First-principles data

Li2InAlS4 (lithium indium aluminum sulfide) in No. 82, start: r²SCAN / G0W0@r2SCAN / lowest direct E_g^QP (G0W0 from r2SCAN): 4.82 eV / E_g,dir − E_g (G0W0 on r2SCAN): 0.00 eV
RaBaHf2O6 (radium barium hafnium oxide) in No. 225, start: r²SCAN / G0W0@r2SCAN / lowest direct E_g^QP (G0W0 from r2SCAN): 5.69 eV / E_g,dir − E_g (G0W0 on r2SCAN): 0.00 eV
HfZrO2S2 in R3m / G0W0@r2SCAN / lowest direct E_g^QP (G0W0 from r2SCAN): 2.81 eV / E_g,dir − E_g (G0W0 on r2SCAN): 0.74 eV
Sr3TiO5 in P4/mmm, start: r²SCAN / G0W0@r2SCAN / lowest direct E_g^QP (G0W0 from r2SCAN): 4.37 eV / E_g,dir − E_g (G0W0 on r2SCAN): 0.09 eV
barite-type BaSeO4, start: r²SCAN / G0W0@r2SCAN / lowest direct E_g^QP (G0W0 from r2SCAN): 7.52 eV / E_g,dir − E_g (G0W0 on r2SCAN): 0.04 eV
LiGeTaO5 in No. 9, start: r²SCAN / G0W0@r2SCAN / lowest direct E_g^QP (G0W0 from r2SCAN): 6.12 eV / E_g,dir − E_g (G0W0 on r2SCAN): 0.00 eV
Lu2NbO5(OH) in No. 7, start: r²SCAN / G0W0@r2SCAN / lowest direct E_g^QP (G0W0 from r2SCAN): 5.97 eV / E_g,dir − E_g (G0W0 on r2SCAN): 0.04 eV
rhombohedral CsGeCl3 in R3m, start: r²SCAN / G0W0@r2SCAN / lowest direct E_g^QP (G0W0 from r2SCAN): 3.39 eV / E_g,dir − E_g (G0W0 on r2SCAN): 0.00 eV
Rb6O(O2)2 in No. 148 / G0W0@r2SCAN / lowest direct E_g^QP (G0W0 from r2SCAN): 3.44 eV / E_g,dir − E_g (G0W0 on r2SCAN): 0.00 eV
Ca2AlAsS2 in R3m, start: r²SCAN / G0W0@r2SCAN / lowest direct E_g^QP (G0W0 from r2SCAN): 3.16 eV / E_g,dir − E_g (G0W0 on r2SCAN): 0.49 eV
Rb2ZrBr6 in I4/m / G0W0@r2SCAN / lowest direct E_g^QP (G0W0 from r2SCAN): 5.15 eV / E_g,dir − E_g (G0W0 on r2SCAN): 0.01 eV
α-CsCl, start: r²SCAN / G0W0@r2SCAN / lowest direct E_g^QP (G0W0 from r2SCAN): 8.40 eV / E_g,dir − E_g (G0W0 on r2SCAN): 0.00 eV; vs experiment: band gap = 8.3 eV
LiCaAlN2 in P21/c / G0W0@r2SCAN / lowest direct E_g^QP (G0W0 from r2SCAN): 4.78 eV / E_g,dir − E_g (G0W0 on r2SCAN): 0.02 eV